First-principles data

| crystal | space group | case | functional | volume [Å³/atom] | observed |
|---|---|---|---|---|---|
| Cs$_{2}$TiBr$_{5}$I | No. 107 | - | r2SCAN+rVV10 | 34.8 | - |
| Zr$_{2}$C | No. 162 | - | SevenNet-0 (machine-learned potential) | 17.0 | - |
| Ca2SnGeSe4 | P2/m | - | MS1 | 26.3 | - |
| Ti$_{3}$InN | No. 47 | - | PET-OMAD-S (machine-learned potential) | 14.7 | - |
| Cs$_{2}$CaI$_{3}$Cl | No. 71 | - | PBEsol | 44.4 | - |
| hexagonal Gd$_{2}$O$_{3}$ | No. 164 | -3.6% isotropic strain within the (10$\bar{1}$0) plane | HSE06 | 13.9 | unstrained Gd2O3 (Ia-3): volume 15.70 Å³/atom (diffraction) |
| ordered SnSe$_{0.5}$Te$_{0.5}$ | No. 59 | - | SOGGA11 | 28.1 | - |
| Ba$_{2}$SrNa | No. 216 | - | PBEsol | 51.5 | - |
| Cs$_{2}$O$_{8}$IBr | No. 119 | +0.5% isotropic strain within the (001) plane | r2SCAN | 21.4 | - |
| Sc$_{3}$InO$_{4}$Cl$_{2}$Br$_{2}$ | No. 42 | - | rVV10 | 19.9 | - |
| AlTaO4 | I41md | - | r2SCAN+D3(BJ) | 10.2 | AlTaO4 (C2/m): volume 11.73 Å³/atom (diffraction) |
| CuNb$_{2}$S$_{5}$O | No. 1 | uniaxial strain ε = +4.5% along [010] | HSE06 | 22.1 | - |
| TiSiO$_{4}$ | No. 82 | - | rigid-ion Morse (force field) | 20.0 | - |
| TiNbZn | No. 44 | - | PBEsol | 16.0 | - |
| B2 BaTe | - | at 1.5 GPa | HSE06 | 36.2 | BaTe (Fm-3m) at ambient pressure: volume 42.62 Å³/atom (diffraction) |
| B$_{2}$NAs | No. 160 | - | HSE06 | 9.6 | - |
| Ag$_{3}$ScIn$_{2}$Te$_{6}$ | No. 5 | - | PBEsol | 32.8 | - |
| ZnGeO$_{3}$ | No. 38 | uniaxial strain ε = +3% along [010] | PBEsol | 14.4 | - |
| Ti2AlN | R-3m | - | LDA | 12.7 | - |
| NiV2Te4 | C2/m | - | HSE12 | 20.7 | - |
| As$_{2}$Se$_{3}$ | No. 12 | uniaxial strain ε = +3% along [100] | HSE06+D3(BJ) | 22.8 | unstrained As2Se3 (C2/m): volume 23.13 Å³/atom (diffraction) |
| LiInS$_{2}$ | No. 115 | - | PET-MAD-S 1.6+D3(BJ) (machine-learned potential) | 22.2 | LiInS2 (Pna21): volume 22.43 Å³/atom (diffraction) |
| Sr2SBr2 | C2/m | - | rVV10 | 32.6 | - |
| ZrC | No. 191 | - | PBEsol | 13.3 | ZrC (Fm-3m): volume 12.98 Å³/atom (298 K, diffraction) |